Formula & Symmetry & Functional & Remark & Highest zone-center phonon [cm-1] & observed \\
\hline
tetragonal Na5Tm4Si4O16F & I-4, #82 & r2SCAN & without LO-TO splitting & 986 & - \\
NASICON-type AgTi2(PO4)3 & - & r2SCAN & without LO-TO splitting & 1214 & - \\
hexagonal Rb3V2Br9 & P63/mmc, #194 & r2SCAN+U+rVV10 & without LO-TO splitting & 288 & - \\
trigonal CsW3Br3Cl4 & P-31c, #163 & r2SCAN+U+rVV10 & without LO-TO splitting & 327 & - \\
Li2RuF6 & P42/mnm & r2SCAN & without LO-TO splitting & 643 & - \\
high tridymite (SiO2) & - & r2SCAN & has imaginary modes; without LO-TO splitting & 1265 & SiO2 (rutile (stishovite), P42/mnm): highest zone-centre phonon 967 cm⁻¹ (Raman scattering) \\
monoclinic NiTi2O2(PO4)2 & P21/c, #14 & r2SCAN+U & without LO-TO splitting & 1137 & - \\
trigonal MgZn2As2 & P-3m1, #164 & r2SCAN & without LO-TO splitting & 240 & - \\